Calculated properties

HfZr3Se4S4 (space group C2) / GFN1-xTB (tight binding) / formation energy referenced to the C222 phases of HfZr$_3$S$_8$ and HfZr$_3$Se$_8$ -11.21 meV/atom
TaMoN$_2$(11$\bar{2}$0) surface (space group No. 194), film 4.4 angstroms in thickness / GGA-PBE / workfunction 3.96 eV
rock-salt HfN (space group Fm-3m) / GGA-PBEsol / Poisson's ratio (Hill) 0.257 / longitudinal wave speed c$_L$ in a polycrystal 6.070 km/s / aggregate shear-wave velocity V$_S$ 3.469 km/s / Debye characteristic temperature from elastic data 511.1 K [experiment: Poisson's ratio 0.28 (sound velocity), Debye temperature 421 K (B1, calorimetric, computed per mole of metal atoms only, low-temperature specific heat)]
Mg$_2$ZnO$_3$(11$\bar{2}$0) surface (space group No. 164), film 6.0 angstroms in thickness / r²SCAN / γ$_{surf}$ 2.13 J/m2
LaB6 (space group Pm-3m), neutral H interstitial, 28-atom cell, La-rich / SevenNet-l3i5 (machine-learned potential) / defect formation enthalpy ΔH$_f$ 1.96 eV
Heusler TiFe$_2$Sn(110) surface (space group No. 225), film 6.3 angstroms in thickness / GGA-PBE (remark: doubtful) / workfunction 4.39 eV
Pb$_3$ZrTi$_2$O$_9$ (space group No. 99), fluorine at the oxygen position (F$_{O}$) (site 6 of 6), substituted fraction x = 1/18 / GGA-PBE / ΔE$_{sub}$ -0.12 eV
RbK3Se2Br6Cl6 (space group R3m) / r2SCAN+D3(BJ) (remark: doubtful) / CBM effective mass 0.44 m_0
beta-brass (CuZn), (110) surface, film 4.2 angstroms in thickness / PET-OMat-S (machine-learned potential) / γ$_{surf}$ 1.07 J/m2
2H-WSSe, 2D sheet, N = 2 layers / r²SCAN (remark: doubtful) / ionization energy 5.86 eV
NbWSSe$_3$ (space group No. 25), tantalum at the niobium position (Ta$_{Nb}$) (next to 4 S and 2 Se), substituted fraction x = 1/4 / rVV10 / near-Fermi-level density of states (DOS, window half-width ≈ 0.4 eV) 0.435 states/eV per atom
Sc2Ge2S5 (space group P-3m1), sheet, 2 layers / rev-vdW-DF2 / average nearest-neighbor distance ⟨d$_{NN}$⟩ 2.598 angstrom / separation of the outermost nuclei along the surface normal 27.31 angstrom / mean spacing of neighbouring layers 15.16 angstrom
ordered Sn$_{0.5}$Si$_{0.5}$O$_2$ (space group No. 65), nitrogen at the oxygen position (N$_{O}$) (4-fold site), 12.5% N doping / r²SCAN (remark: doubtful) / maximum local spin moment 0.637 Bohr magnetons
ordered Sn$_{0.5}$Ge$_{0.5}$O$_2$(010) surface (space group No. 65), film 9.8 angstroms in thickness / GGA-PBEsol / γ$_{surf}$ 1.19 J/m2
Ta$_3$SnS$_6$ (space group No. 193), neutral tin-on-sulfur antisite (Sn$_{S}$), vs. pure elements, 40 atoms/cell / PET-OMAD-S (machine-learned potential) / defect formation enthalpy ΔH$_f$ 3.01 eV
MgCd3F8 (space group Pm-3m) / GGA-PBEsol / ε$_s$ 9.4
CoRu, (001) surface slab, ~12 Å thick / GGA-PBEsol / net spin moment 0.39 μB/atom
SnPS$_3$ (space group No. 148), 2D sheet, 1 ML / HSE06@PBE / calculated smallest direct gap 2.664 eV
ordered W$_{0.5}$Mo$_{0.5}$O$_2$, 2D sheet / GGA-PBE / electron affinity 5.30 eV
Ni$_2$CuSn(100) surface (space group No. 40), film 8.5 angstroms in thickness / GGA-PBEsol / γ$_{surf}$ 1.42 J/m2
Si$_2$N$_2$O(010) surface (space group No. 36), film 5.5 angstroms in thickness / r²SCAN / calculated energy gap 3.17 eV
W4Re (space group R-3m), (0001) surface, 4.5 Å film / GGA-PBEsol / γ$_{surf}$ 4.01 J/m2
Ga$_2$AlP$_3$(11$\bar{2}$0) surface (space group No. 156), film 7.8 angstroms in thickness / GGA-PBEsol / ionization energy 5.54 eV
NiAs-type CrTe / LDA / net spin moment 1.93 μB/atom [experiment: saturation moment per atom 1.25 μB (0 K)]
AlNbO$_4$(010) surface (space group No. 60), film 5.6 angstroms in thickness / r²SCAN / γ$_{surf}$ 0.85 J/m2
PbBr$_2$, antimony at the lead position (Sb$_{Pb}$) in a sheet, 11.1% Sb doping / HSE / ionization energy 4.67 eV
Cd₃SSeTe (space group No. 156), Vac_Te⁰ center (site 2 of 2), pure-element reservoirs, 36-atom supercell / r²SCAN / defect formation enthalpy ΔH$_f$ 2.27 eV
AgO4I (space group I-42m), (110) surface, 11.1 Å film / GGA-PBE / γ$_{surf}$ 0.06 J/m2
L12 YPt$_3$ (space group No. 221), neutral platinum-on-yttrium antisite (Pt$_{Y}$), simulation box of 32 atoms / GGA-PBE (remark: doubtful) / near-Fermi-level density of states (DOS, window half-width ≈ 0.4 eV) 0.765 states/eV per atom
Ta$_2$NbGe$_6$(001) surface (space group No. 21), film 20.3 angstroms in thickness / GGA-PBEsol / γ$_{surf}$ 2.04 J/m2
Pb$_3$Ti$_2$SnO$_9$ (space group No. 35), neutral tin-on-lead antisite (Sn$_{Pb}$) (site 2 of 2), vs. pure elements, 30 atoms/cell / SevenNet-l3i5 (machine-learned potential) / defect formation enthalpy ΔH$_f$ 0.05 eV
RuIrSi$_4$(11$\bar{2}$0) surface (space group No. 166), film 4.0 angstroms in thickness / LDA / calculated energy gap 0.00 eV